[PBE] BaK₂Si₄ (Ima2, No. 46): calculated minimum vertical band gap = 1.314 eV
[PBE] InCo₂Ho₂ (Pbam, No. 55): E_f = -0.30 eV/atom
[PBEsol] α-Fe: mean atomic volume = 11.0 Å3/atom; vs measured: volume 11.73 Å³/atom (diffraction)
[PBE] Ni₈FeMn₇ (Fmmm, No. 69), +1% strain along the [100] axis, no transverse cell relaxation: avg. NN distance r_NN = 2.518 angstrom, shortest Ni–neighbor distance in the first coordination shell = 2.508 angstrom, longest Ni bond length in the first coordination shell = 3.090 angstrom
[vdW-DF-cx] Li₄PCl (R3̄m, No. 166), (0001) in-plane biaxial strain of -1.5%: mean atomic volume = 18.1 Å3/atom
[r2SCAN] NiPdGe₂ (Pmc2₁, No. 26), (001) in-plane biaxial strain of -4.5%: mean atomic volume = 14.2 Å3/atom
[PBE+U] Al₃IrEu₂ (P6₃/mmc, No. 194): magnetic moment = 2.40 μB per atom
[AM05] HfO₂ (P4₂/nmc, No. 137), -3.6% biaxial strain in (001), no Poisson relaxation: calculated electronic band gap = 4.47 eV; vs measured: unstrained HfO2 (monoclinic, P21/c): band gap 5.7 eV
[PBE+U] Pb2FeTaO6 (Fm-3m): magnetic moment = 0.00 μB per atom
[PBE] CuPt (Amm2, No. 38): electronic DOS in a window of about ±0.2 eV centered on the Fermi energy = 0.865 states/eV per atom, ⟨v_F⟩ = 4.349 10⁵ m/s
[PBE] V₃AlO₆ (R3, No. 146), uniaxial strain ∥ [0001]: +2.4%: electronic DOS in a window of about ±0.2 eV centered on the Fermi energy = 0.661 states/eV per atom, spin polarization around the Fermi energy = 99.70 %, largest single-site spin moment (m_max) = 1.866 μB, elastic strain energy = 3.917 meV per atom, applied uniaxial stress (σ > 0 for tension) = 5.576 GPa
[PBE+D3(BJ)] CuPt-ordered In₀.₅Ga₀.₅Sb, (0001) in-plane biaxial strain of -2.4% (remark: without LO-TO splitting): highest Γ-point phonon frequency = 229 cm⁻¹
[PET-MAD-S 1.6 (machine-learned potential)] VZr₂N₃ (P6̄m2, No. 187): min. optical phonon freq. at Γ (imag. as negative) = 123.2 cm⁻¹
[LDA] NiO (F-43m): electronic DOS in a window of about ±0.2 eV centered on the Fermi energy = 1.109 states/eV per atom, ⟨v_F⟩ = 3.029 10⁵ m/s, spin polarization around the Fermi energy = -15.81 %, Voigt–Reuss–Hill shear modulus = 16.99 GPa, aggregate Young's modulus Y (VRH) = 49.49 GPa, elastic stiffness c11 = 196.7 GPa; vs measured: NiO (Fm-3m): shear modulus 84 GPa (298 K, fully dense), Young's modulus 220 GPa (298 K, fully dense)
[PBEsol] W5Si3 (I4/mcm), -1% uniaxial strain along [001]: calculated electronic band gap = 0.00 eV; vs measured: unstrained W5Si3 (I4/mcm): band gap 0 eV (a metal, no gap)
[PBEsol] CdAgHf₂ (P4mm, No. 99): calculated electronic band gap = 0.00 eV